When an isolated sheet of NbSSe (+1.5% biaxial strain in its plane) is calculated with r²SCAN, the N(E) within ~0.2 eV of E<sub>F</sub> is 0.918 states/eV per atom.
We ran PBEsol on Ge4Si in Imma and found that its V/N is 22.1 Å³ per atom.
We ran PBE+D3(BJ) on Ta2MoReS8 in Cm (+1.2% biaxial strain in the (100) plane) and found that its V/N is 18.1 Å³ per atom.
When CuCo<sub>2</sub>AlO<sub>4</sub> in C2/m (-0.75% biaxial strain in the (001) plane) is calculated with PBEsol, the N(E) within ~0.2 eV of E<sub>F</sub> is 0.332 states/eV per atom, the E<sub>strain</sub> is 1.393 meV/atom and the average in-plane normal stress (+ tensile, − compressive) is -2.797 GPa.
We ran r²SCAN on Li<sub>3</sub>In<sub>2</sub> in R-3m and found that its calculated band gap E<sub>g</sub> is 0.00 eV.
Measurements on Na (Fm-3m) find a = 5.339 Å (fcc, 78 K, induced by plastic deformation at -253 C). When elemental sodium in Fm-3m is calculated with PBEsol (remark: doubtful), the nearest-neighbor distance averaged over all atoms is 3.719 Å, the unit-cell edge length a is 5.260 Å and the minimum distance from Na to any other atom is 3.719 Å.
When Ni<sub>3</sub>Cu<sub>3</sub>Sn<sub>2</sub> in Pm (-2% uniaxial strain along [100]) is calculated with PET-MAD-S 1.6 (machine-learned potential), the E<sub>strain</sub> is 1.911 meV/atom and the σ<sub>uniaxial</sub> (tensile > 0) is -2.371 GPa.
Experimentally, SiO2 (amorphous) has an electron mass of 0.5 m_e (film, tunnelling effective mass, thermally grown thin oxide, Fowler-Nordheim tunnelling). When orthorhombic tridymite (silicon(IV) oxide) in C222<sub>1</sub> (+4.5% uniaxial strain along [010], other dimensions held) is calculated with revPBE, the effective mass of electrons is 0.57 m₀.
We ran LDA on wurtzite SiGe in P63mc (-2.4% biaxial strain in the (11-20) plane) and found that its E<sub>strain</sub> is 14.71 meV/atom and its average in-plane normal stress (+ tensile, − compressive) is -4.681 GPa.
We ran PET-OMat-S (machine-learned potential) on Li<sub>2</sub>TaNbS<sub>6</sub> in R3 (+2% biaxial strain in the (0001) plane, other dimensions held) and found that its E<sub>strain</sub> is 5.396 meV/atom and its average in-plane normal stress (+ tensile, − compressive) is 2.137 GPa.
When MnPtSb (F-43m) is measured, the saturation moment per atom is 1.33 μB (C1_b half-Heusler). When half-Heusler MnPtSb is calculated with HSE06, the magnetization M is 1.43 μB/atom.
Measurements on unstrained ZnSe (F-43m) find a longitudinal speed of sound of 4.27 km/s (298 K), a transverse speed of sound of 2.46 km/s and a Debye temperature of 278.5 K (from elastic constants, ultrasonic elastic constants at low temperature). Measurements on unstrained ZnSe (sphalerite, F-43m) find a Poisson's ratio of 0.28 (CVD material). We ran SevenNet-0 (machine-learned potential) on zinc monoselenide in P6<sub>3</sub>mc (on the lattice of ZnS) and found that its elastic stiffness constant C<sub>44</sub> is 13.70 GPa, its ν<sub>VRH</sub> is 0.430, its longitudinal acoustic velocity (polycrystalline average) is 4.621 km/s, its v<sub>t</sub> (polycrystal) is 1.615 km/s and its θ<sub>D</sub> from the mean sound velocity is 200.4 K.
When CeZn<sub>5</sub> in P6/mmm (+2.4% biaxial strain in the (11-20) plane) is calculated with LDA (remark: doubtful), the N(E) within ~0.2 eV of E<sub>F</sub> is 1.231 states/eV per atom and the spin polarisation in the vicinity of the Fermi level is 56.15 %.
When alpha-molybdenum diboride in P6/mmm is calculated with LDA (remark: doubtful: differences from other cells or methods may come from unequal k-meshes, smearings or other settings), the lowest zone-centre optic mode frequency (negative when imaginary) is 295.4 cm⁻¹.
When NaLiCu2Se2 in P4mm (+3% uniaxial strain along [001], other dimensions held) is calculated with PW91, the calculated minimum direct band gap is 0.232 eV.
When GeSi<sub>2</sub>C<sub>2</sub>Sn in P3m1 is calculated with SevenNet-l3i5 (machine-learned potential), the VRH shear modulus G is 32.98 GPa, the E<sub>Hill</sub> is 90.05 GPa, the elastic stiffness constant C<sub>11</sub> is 178.6 GPa, the elastic stiffness constant C<sub>12</sub> is 86.49 GPa, the elastic stiffness constant C<sub>13</sub> is 77.82 GPa and the elastic stiffness constant C<sub>33</sub> is 163.7 GPa.
We ran LDA on GeBi<sub>2</sub>S<sub>2</sub>Te<sub>2</sub> in I-4m2 (at 4 GPa) and found that its V/N is 26.8 Å³ per atom.
We ran PBEsol on CuGaW2O8 in P2 (+3% biaxial strain in the (001) plane) and found that its longest W bond length in the first coordination shell is 2.058 Å and its out-of-plane strain normal to (001) is -2.325 %.
We ran MACE-MPA-0 (machine-learned potential) on LaGdRu6Sn4 in P6/mmm and found that its V/N is 20.0 Å³ per atom.
When ScInN2 in P3m1 (on the lattice of ScGaN2) is calculated with PBE0, the calculated minimum direct band gap is 3.751 eV.
We ran r²SCAN+rVV10 on W2Mo2Se7Te in P3m1 and found that its m<sub>h</sub>* (harmonic average over directions) is 1.426 m₀.
Measurements on unstrained MnRuAs (P-62m) find a = 6.518, c = 3.619 Å. When MnRuAs in P-62m (-1% biaxial strain in the (0001) plane) is calculated with PBE, the unit-cell edge length a is 6.456 Å, the cell parameter along the c axis is 3.656 Å, the density is 8.718 g/cm^3, the nearest-neighbor distance averaged over all atoms is 2.503 Å, the shortest Ru–neighbor distance in the first coordination shell is 2.436 Å and the longest Ru bond length in the first coordination shell is 2.469 Å.
When SnSiC<sub>2</sub> in P6<sub>3</sub>mc is calculated with GW (G₀W₀@PBE), the calculated band gap E<sub>g</sub> is 2.25 eV.
When NbRhCo<sub>2</sub> in P4/mmm is calculated with PET-OMat-S (machine-learned potential) (remark: without LO-TO splitting), the highest phonon wavenumber at q = 0 (without LO–TO splitting) is 234 cm⁻¹.